DFT results

[DFT (LDA)] rhombohedral perovskite lanthanum aluminum oxide, Sn-on-Al substitution (Sn_Al), 1 in 8: calculated widest gap near the Fermi level = 3.875 eV, calculated gap between filled and empty levels = 0.000 eV; vs experiment: undoped LaAlO3 (R-3c): band gap 5.6 eV (single crystal, optical measurement)
[TM] SrPt4Ge2 (space group P42/mnm, No. 136), neutral missing Sr atom (v_Sr), 28-atom cell: density of states within about 0.4 eV of the Fermi level = 0.395 states/eV per atom
[DFT-PBEsol] Rh2CoSe6, (100) film, about 9 Å thick (on the ordered crystal's own axes), with Te for the outermost Se: calculated band gap = 0.00 eV
[MS-PBEl] ordered In0.4Ga0.6As0.6Sb0.4 (space group Cm, No. 8), neutral In on the Ga site (In_Ga) (next to 3 As and 1 Sb), 30-atom cell: calculated gap between filled and empty levels = 0.000 eV
[DFT-r2SCAN] MgTi2O4 (space group Fd-3m): lattice constant a = 8.482 Å; vs experiment: a = 8.474 Å (spinel, powder)
[DFT-HSE06] (100) Sc2Ga3AlN6 surface (space group C2/m, No. 12), 4.5 Å film: electron affinity = 2.60 eV
[PBEsol+SOC] lead diselenide (PbSe2) (space group I4/mcm, No. 140), S-on-Se substitution (S_Se), 1 in 16 (remark: doubtful: it includes the strain energy of another functional's geometry): substitution energy = 0.03 eV
[WC] Nb4N5 (space group I4/m, No. 87), P-on-N substitution (P_N) (5-fold site), 1 in 20: density of states within about 0.4 eV of the Fermi level = 0.265 states/eV per atom
[DFT-HSE06] MoCr, (110) film, about 10 Å thick, with Ti for the outermost Cr: calculated band gap = 0.00 eV
[DFT (LDA)] LiNbO3-type lithium metatantalate, Ba-on-Ta substitution (Ba_Ta), 1 in 8: net spin moment of the cell = 3 μB, largest spin moment on one atom = 0.365 μB
[DFT-r2SCAN] L12 TiPt3, Ir-on-Ti substitution (Ir_Ti), 1 in 8: lattice constant a = 3.921 Å, mean distance from the doped site to its 12 nearest neighbours = 2.794 Å, change in volume per atom = 0.010 %
[DFT-PBEsol] (11-20) LaIrAs2 surface (space group R-3m, No. 166), 10.2 Å film: surface energy = 1.27 J/m2
[DFT (LDA)] A15 Nb3Ga (remark: doubtful: it includes the strain energy of another functional's geometry): energy of formation = -0.20 eV/atom
[DFT-PBEsol] Cs2Rb2ZnBi2 (space group R-3m, No. 166): mean electron mass = 0.22 m_e
[MACE-MPA-0 (machine-learned potential)] ordered Ga0.75Al0.25P0.75Sb0.25 (space group R3m, No. 160): volume = 22.8 Å³/atom
[DFT-HSE06] Hf2Pt3S7Se3, neutral missing Se atom (v_Se) (site 1 of 3) in a sheet, 30-atom cell (remark: doubtful): calculated widest gap near the Fermi level = 1.203 eV
[DFT-HSE06] (110) Sc5Ni4Zn surface (space group P4/mmm, No. 123), 8.9 Å film (remark: doubtful: it includes the strain energy of another functional's geometry): surface energy = 1.33 J/m2
[PET-OMAD-S+D3(BJ) (machine-learned potential)] Cs3Ag3P2 (space group R-3m, No. 166), neutral missing Cs atom (v_Cs) (14-fold site), 32-atom cell, from the pure elements: defect formation energy = 1.78 eV
[PET-OMat-S (machine-learned potential)] Cu3AgP4Se4 (space group Pm): energy of formation = -0.11 eV/atom
[DFT-r2SCAN] Mo3Co2NiSi3 (space group P3m1, No. 156): lattice constant a = 3.794 Å, lattice constant c = 10.20 Å, density = 7.164 g/cm³, mean distance to the nearest neighbour = 2.341 Å, shortest distance between two atoms = 2.258 Å
[DFT (LDA)] vanadium(II) selenide (VSe) (space group Cmcm, No. 63), Co-on-vanadium substitution (Co_V), 1 in 16 (remark: doubtful: it includes the strain energy of another functional's geometry): substitution energy = 0.91 eV
[DFT (LDA)] Zr6CoSn2 (space group P-62m), neutral Co-on-Sn antisite, 27-atom cell: density of states within about 0.4 eV of the Fermi level = 1.124 states/eV per atom
[DFT-r2SCAN] tricobalt boride (Co3B) (space group Pnma, No. 62), (100) surface plane, 10.2 Å film: surface energy = 2.87 J/m2
[HSE06+D3(BJ)] In3Ga3SeTe5 (space group Cm, No. 8), neutral Ga on the In site (Ga_In) (site 1 of 3), 36-atom cell, from the pure elements (remark: doubtful: it includes the strain energy of another functional's geometry): defect formation energy = 0.03 eV
[GAM] CoPdSb2 (space group P-3m1, No. 164): calculated band gap = 0.00 eV
[HSE03] BeCd2ZnS4 (space group R3m), (11-20) surface, 9.6 Å film: calculated smallest direct gap = 2.783 eV
[HISS] (11-20) Sc2CuGa3 surface (space group P3m1, No. 156), 6.3 Å film: density of states within about 0.2 eV of the Fermi level = 0.484 states/eV per atom
[DFT-PBEsol] (10-10) RhGe4 surface (space group P3121, No. 152), 14.3 Å film: surface energy = 1.17 J/m2
[DFT-r2SCAN] CrIr3 (space group P63/mmc, No. 194): net moment = 0.23 μB/atom
[r2SCAN+SOC] (101) Hf4SiP surface (space group P4/mcc, No. 124), 6.0 Å film (remark: doubtful: it includes the strain energy of another functional's geometry): surface energy = 2.19 J/m2
[r2SCAN-L] HfAuCu4 (space group F-43m, No. 216), neutral missing Cu atom (v_Cu), 24-atom cell, from the pure elements (remark: doubtful: it includes the strain energy of another functional's geometry): defect formation energy = 0.77 eV
[DFT-r2SCAN] (010) TiTa surface (space group Cmmm, No. 65), 8.0 Å film: mean distance to the nearest neighbour = 2.785 Å, distance between the film's outermost nuclei = 6.246 Å, shortest distance between two atoms = 2.767 Å